C3H10N2O5 (Pna21): calculated and measured properties

Volume. Calculations give 7.83 Å³/atom with r2SCAN+rVV10. Experiment gives 8.29 Å³/atom (295 K, diffraction).